Computed values

Formula & Space group & System & Method & Remark & Atomic volume [Å³ per atom] & observed \\
\hline
VMoN & Imma & - & HSE06 & - & 11 & - \\
MgSc4Zr & P4/mmm & - & vdW-DF2 & - & 24 & - \\
RbNa2As & Fm-3m & - & HSE06 & - & 27 & - \\
Fe2CoPtNi2 & P4mm & ε_biax = -1.6% in the (110) plane & r2SCAN & - & 12 & - \\
Rh2ZnGe & P4/mmm & - & BEEF-vdW & - & 14 & - \\
TaTi3Sb2P2 & P3m1 & - & MS-B86bl & - & 18 & - \\
Mg2CoO3 & P-3m1 & - & rigid-ion Morse (force field) & - & 10 & - \\
BaSr3O8 & Imm2 & - & HSE06 & - & 18 & - \\
NaCu2AsTe4 & I-42m & - & HSE03 & - & 30 & - \\
L12 Ag3In & - & ε_[111] = -0.5%, uniaxial & LAK & doubtful: the k-mesh, or the interpolation on it, may be too coarse & 20 & unstrained Ag3In (Pm-3m): volume 17.79 Å³/atom (diffraction) \\
Na2LiInBr6 & R3 & - & PET-MAD-S 1.6 (machine-learned potential) & - & 29 & - \\
CdZn2Te3 & Cc & - & PBEsol & - & 30 & - \\
CaPd3B & P4mm & - & HSE12s & - & 16 & - \\
CaInVF6 & P312 & -2.25% uniaxial strain along [0001] & HSEsol & - & 17 & - \\
Al2BP3 & Imm2 & - & SOGGA11 & - & 17 & - \\
Be2Nb & P6/mmm & - & r2SCAN & - & 12 & - \\
N2O & Pnma & at a pressure of 4 GPa & LDA & - & 11 & - \\
ordered BeS0.5Se0.5 & I-42d & ε_[100] = +1.6%, uniaxial & PBEsol & - & 16 & - \\
Br & I4/m & - & HSE06+D3 & - & 41 & Br (Cmce): volume 32.25 Å³/atom (80 K, diffraction) \\
CaCu4In & F-43m & - & PET-OMAD-S (machine-learned potential) & - & 15 & - \\
NiWO4 & P2/c & - & HISS & not the ground state & 11 & volume 10.65 Å³/atom (diffraction) \\
WVGe2Si2 & Cm & - & SevenNet-0 (machine-learned potential) & - & 14 & - \\
CaAu4Ag2 & I4/mmm & - & r2SCAN & - & 20 & - \\
CuGa3As2Se2 & P-4m2 & at a pressure of 4.5 GPa & PET-MAD-S 1.6 (machine-learned potential) & - & 21 & - \\